DFT results

Calculations on NaTlZrCl6 (P-31c) with r2SCAN + SOC yield a r2SCAN gap with the coupling of 3.03 eV.
Calculations on orthorhombic Ba$_{3}$ScP$_{3}$ (Pnma, orthorhombic) with r2SCAN + SOC yield a r2SCAN gap with the coupling of 1.32 eV.
Calculations on triclinic C$_{14}$H$_{10}$O$_{2}$N$_{2}$Cl$_{2}$ (P$\bar{1}$, triclinic) with r2SCAN + SOC yield a r2SCAN gap with the coupling of 1.96 eV.
With r2SCAN + SOC, we obtain for monoclinic BiHgOS (C2, monoclinic) a r2SCAN gap with the coupling of 1.84 eV.
Calculations on Bi3SbSe6 (P21/m) with r2SCAN + SOC yield a r2SCAN gap with the coupling of 0.66 eV.
Calculations on Sr3ReH7 (P63/mmc) with r2SCAN + SOC yield a r2SCAN gap with the coupling of 0.84 eV.
Experimentally, SnS0.75Se0.25 (alloy, orthorhombic, Pnma) has a smallest direct gap of 1.2 eV (film, UV-Vis transmission). With r2SCAN + SOC, we obtain for Sn4SeS3 (Pmn21) a r2SCAN gap with the coupling of 0.51 eV.
With r2SCAN + SOC, we obtain for monoclinic Rb$_{2}$BrF$_{7}$ (C2/c, monoclinic) a r2SCAN gap with the coupling of 3.88 eV.
Calculations on cubic CoBe$_{4}$Ga (F$\bar{4}$3m, cubic) with r2SCAN + SOC yield a r2SCAN gap with the coupling of 0.06 eV.
Calculations on monoclinic C$_{11}$H$_{15}$Cl$_{2}$NO$_{2}$ (P2$_{1}$, monoclinic) with r2SCAN + SOC yield a r2SCAN gap with the coupling of 4.38 eV.
When Sb4Se3S3 (alloy, Pnma) is measured, the band gap is 1.33 eV (nanostructure, optical absorption). Calculations on orthorhombic Sb$_{4}$Se$_{3}$S$_{3}$ (Pmc2$_{1}$, orthorhombic) with r2SCAN + SOC yield a r2SCAN gap with the coupling of 1.10 eV.
With r2SCAN + SOC, we obtain for monoclinic KHIBr (Pm, monoclinic) a r2SCAN gap with the coupling of 4.24 eV.
Calculations on orthorhombic GaNb$_{3}$O$_{9}$ (Pmc2$_{1}$, orthorhombic) with r2SCAN + SOC yield a r2SCAN gap with the coupling of 3.06 eV.
Calculations on C16H11ClN2OS2 (P-1) with r2SCAN + SOC yield a r2SCAN gap with the coupling of 2.38 eV.
With r2SCAN + SOC, we obtain for monoclinic Cs$_{3}$Ta$_{2}$S$_{11}$ (P2$_{1}$/c, monoclinic) a r2SCAN gap with the coupling of 1.90 eV.
Calculations on La2Pd2O7 (Fd-3m) with r2SCAN + SOC yield a r2SCAN gap with the coupling of 0.79 eV.
In the lab, Ba5Ta4O15 (P-3m1) shows a band gap of 4.06 eV (undoped). With r2SCAN + SOC, we obtain for hexagonal perovskite Ba$_{5}$Ta$_{4}$O$_{15}$ a r2SCAN gap with the coupling of 3.51 eV.
Calculations on orthorhombic Fr$_{2}$LiH$_{3}$ (Cmcm, orthorhombic) with r2SCAN + SOC yield a r2SCAN gap with the coupling of 3.19 eV.
With r2SCAN + SOC, we obtain for cubic RbNa$_{3}$Ca$_{4}$Cl$_{12}$ (Im$\bar{3}$, cubic) a r2SCAN gap with the coupling of 6.13 eV.
Calculations on Rb5InPb8 (R-3m) with r2SCAN + SOC yield a r2SCAN gap with the coupling of 0.39 eV.
With r2SCAN + SOC, we obtain for rhombohedral AgBi(SO$_{4}$)$_{2}$ (R$\bar{3}$, rhombohedral) a r2SCAN gap with the coupling of 3.13 eV.
Calculations on monoclinic NaMgSbS$_{3}$ (P2$_{1}$/m, monoclinic) with r2SCAN + SOC yield a r2SCAN gap with the coupling of 1.52 eV.
With r2SCAN + SOC, we obtain for rhombohedral Rb$_{3}$TaTeSe$_{3}$ (R3m, rhombohedral) a r2SCAN gap with the coupling of 2.22 eV.
Calculations on triclinic ZnS$_{2}$O$_{6}$·6H$_{2}$O (P$\bar{1}$, triclinic) with r2SCAN + SOC yield a r2SCAN gap with the coupling of 5.92 eV.